With PET-MAD-S 1.6 (machine-learned potential), we obtain for cubic NbO (niobium(II) oxide) (space group #221) (+0.5% uniaxial strain along [111]) a V/N of 12.6 Å^3/atom. Experiment gives unstrained NbO (Pm-3m) a volume of 12.44 Å³/atom (diffraction).
With PET-MAD-S 1.6 (machine-learned potential), we obtain for tetragonal N₄Si₂SrZn (space group #82) a V/N of 11.8 Å^3/atom.
Calculations on Y4SiGeS2 (space group I-4m2) with r²SCAN+SOC yield a V/N of 23.4 Å^3/atom.
With v2-sregTM, we obtain for tetragonal Hf₃Nb₅Ru₄ (space group #139) (-1% uniaxial strain along [001]) a density of states within about 0.4 eV of the Fermi energy of 0.780 states/eV per atom.
With PBEsol, we obtain for rhombohedral AgIrS₂ (space group #166) a V/N of 19.2 Å^3/atom.
Calculations on monoclinic Au₅Ta (space group #12) with HSE06 yield a compression modulus of 155 GPa.
Calculations on rhombohedral ordered HgS₀.₂Se₀.₂Te₀.₆ (space group #160) (+2% uniaxial strain along [0001], other dimensions held) with SOGGA (remark: without LO-TO splitting) yield a highest-frequency Γ mode without LO–TO splitting of 238 cm^-1.
With r2SCAN, we obtain for rhombohedral CdHfN₂ (space group #166) (+1.6% biaxial strain in the (0001) plane) a strain energy of 8.917 meV atom⁻¹ and a mean in-plane stress σ_∥ (positive = tensile) of 6.893 GPa.
With BEEF-vdW, we obtain for NiPdAg2O4 (space group P2/m) a calculated E_g of 0.00 eV.
With r2SCAN, we obtain for tetragonal FeNi₂RuY₄ (space group #139) (-1.5% biaxial strain in the (110) plane) an a of 4.776 Å, a length of lattice vector c of 13.11 Å, a mass per unit volume of 6.999 g cm⁻³, an average distance from each atom to its closest neighbor of 2.889 Å, a shortest Fe nearest-neighbour distance of 2.888 Å and a first-shell Fe bond distance (max.) of 2.888 Å.
With PBE0, we obtain for 1T-hafnium(IV) selenide (-2.4% uniaxial strain along [11-20]) a calculated E_g of 1.66 eV. As measured, unstrained HfSe2 (P-3m1) has a band gap of 1.1 eV.
With r2SCAN, we obtain for HfGeS2 (space group R-3m) a mass per unit volume of 5.890 g cm⁻³, an average distance from each atom to its closest neighbor of 2.567 Å, an a of 3.493 Å, a length of lattice vector c of 25.23 Å and an average of the 2 shortest interatomic distances from the Ge site of 2.677 Å.
With PET-MAD-S 1.6 (machine-learned potential), we obtain for hexagonal Al₅Nb (space group #182) a C44 of 65.57 GPa, a ν (Hill average) of 0.299, a speed of sound (longitudinal, polycrystalline) of 6.649 km s⁻¹, a polycrystalline transverse sound velocity of 3.559 km s⁻¹ and a θ_D from the mean sound velocity of 470.0 K.
With CHGNet 0.3.0+D3(BJ) (machine-learned potential), we obtain for trigonal CdI₆Pb₂ (space group #162) (at 3 GPa) (remark: doubtful: it relaxed to a cell whose proportions differ from the given one's by over 8%; without LO-TO splitting) a highest-frequency Γ mode without LO–TO splitting of 127 cm^-1.
With r²SCAN+D3(BJ)-ATM, we obtain for monoclinic ordered HfSi₀.₅Ge₁.₅N₄ (space group #12) a ΔE_mix vs. R3̄m Si₃Ge₃N₈ and R3̄m Hf₃Ge₃N₈ of 114.6 meV atom⁻¹.
Calculations on tetragonal BaN₂Ti (space group #129) with PBEsol yield a C33 of 137.9 GPa, a C44 of 35.16 GPa, a ν (Hill average) of 0.314, a speed of sound (longitudinal, polycrystalline) of 5.593 km s⁻¹, a polycrystalline transverse sound velocity of 2.913 km s⁻¹ and a θ_D from the mean sound velocity of 388.8 K.